Simulation summary

When Be3Mg (P-6m2) is calculated with PET-OMAD-S (machine-learned potential), the volume is 11.5 Å³/atom.

We ran DFT (PBE) on cubic K<sub>3</sub>Bi and found that its volume is 41.5 Å³/atom. Experiment gives K3Bi (P63/mmc) a volume of 45.17 Å³/atom (diffraction).

When SnGeSi2O8 (C2) is calculated with DFT (LDA), the volume is 12.8 Å³/atom.

When fcc Cu is calculated with SevenNet-l3i5 (machine-learned potential), the volume is 11.8 Å³/atom. In experiments on Cu (Fm-3m), the volume is 11.81 Å³/atom (diffraction).

When wurtzite AlAs (P63mc) is calculated with PET-OMat-S (machine-learned potential), the volume is 23.6 Å³/atom. When AlAs (F-43m) is measured, the volume is 22.67 Å³/atom (diffraction).

When Ca3MgF8 (Pm-3m) is calculated with PET-MAD-S 1.6 (machine-learned potential), the volume is 12.6 Å³/atom.

When In5As3Sb2 (Cm) is calculated with MACE-MPA-0 (machine-learned potential), the volume is 32.2 Å³/atom.

We ran DFT (PBEsol) on L12 Fe3Pt (Pm-3m) and found that its volume is 12.4 Å³/atom. As measured, it has a volume of 14.49 Å³/atom (diffraction).

We ran DFT (PBEsol) on Ga<sub>10</sub>AlInP<sub>10</sub>As<sub>2</sub> (P1) and found that its volume is 21.1 Å³/atom.

When Pt2Mo-type VNi2 (Immm) is calculated with DFT (PBE), the volume is 11.5 Å³/atom. When it is measured, the volume is 11.57 Å³/atom (diffraction).

When NbWMo<sub>2</sub>O<sub>8</sub> (P1) is calculated with PBE+D3(BJ), the volume is 11.6 Å³/atom.

We ran DFT (PBE) on ZnCu<sub>2</sub>O<sub>3</sub> (Pmmn) and found that its volume is 10.8 Å³/atom.

We ran PBE+D3(BJ) on zinc-blende CdTe and found that its volume is 35.2 Å³/atom. In experiments on CdTe (F-43m), the volume is 34.01 Å³/atom (diffraction).

When In<sub>2</sub>CS (P3m1) is calculated with PET-MAD-S 1.6+D3(BJ) (machine-learned potential), the volume is 20.6 Å³/atom.

We ran PET-OMat-S (machine-learned potential) on ZnHfSb<sub>2</sub> (R3m) and found that its volume is 32.4 Å³/atom.

When marcasite-type FeSe<sub>2</sub> (Pnnm) is calculated with DFT (PBE) (remark: doubtful), the volume is 16.7 Å³/atom. Measurements on it find a volume of 16.58 Å³/atom (diffraction).